TiRuO₃ [#161], (0001) biaxial strain, ε = -2%; MACE-MPA-0 (machine-learned potential); V/N 10 Å³ per atom
W3MoS8 [Imm2], +2% biaxial strain in the (010) plane; GFN1-xTB (tight binding); V/N 18 Å³ per atom
CoCu [P-6m2], -1.6% biaxial strain in the (11-20) plane; PBEsol; V/N 11 Å³ per atom
TaNi3Cu3Ga [Pmmm], at 12 GPa; optB88-vdW; V/N 12 Å³ per atom
Sr₂BiNbO₆ [#25], pressure: 8 GPa; SevenNet-0 (machine-learned potential); V/N 15 Å³ per atom
Na₂CdGeO₄ [#25]; revPBE; V/N 12 Å³ per atom
ThIr2Si2 [P4/nmm], +1.5% biaxial strain in the (001) plane; r2SCAN; V/N 18 Å³ per atom
BaSi [#63], pressure: 0.5 GPa; PBE; V/N 31 Å³ per atom [experiment: BaSi (Cmcm) at ambient pressure: volume = 30.97 Å³/atom (diffraction)]
HfSiO4 [R-3m]; SevenNet-0 (machine-learned potential); V/N 9 Å³ per atom [experiment: HfSiO4 (I41/amd): volume = 10.73 Å³/atom (diffraction)]
SnGeSi3 [R3m], +1% biaxial strain in the (0001) plane; GFN1-xTB (tight binding); V/N 25 Å³ per atom
Zr₅CuSn₃ [#193], uniaxial strain ε = -1.5% along [0001]; r2SCAN; V/N 21 Å³ per atom
ordered Hf₀.₇₅Ti₀.₂₅O₂ [#115]; PET-OMat-S (machine-learned potential); V/N 11 Å³ per atom
ScBN₂ [#12], (001) biaxial strain, ε = +2.4%; SevenNet-l3i5 (machine-learned potential); V/N 10 Å³ per atom
ordered Hf₁.₅Zr₀.₅N [#38], (100) biaxial strain, ε = -1.5%; PBE; V/N 15 Å³ per atom
YbReMnSb2 [P3m1], at 4 GPa; CHGNet 0.3.0 (machine-learned potential) (remark: doubtful: it relaxed to a cell whose proportions differ from the given one's by over 8%); V/N 21 Å³ per atom
TiCuAl₂ [#44], uniaxial strain ε = +3% along [010]; EAM (force field) (remark: doubtful: it relaxed to a cell whose proportions differ from the given one's by over 8%); V/N 16 Å³ per atom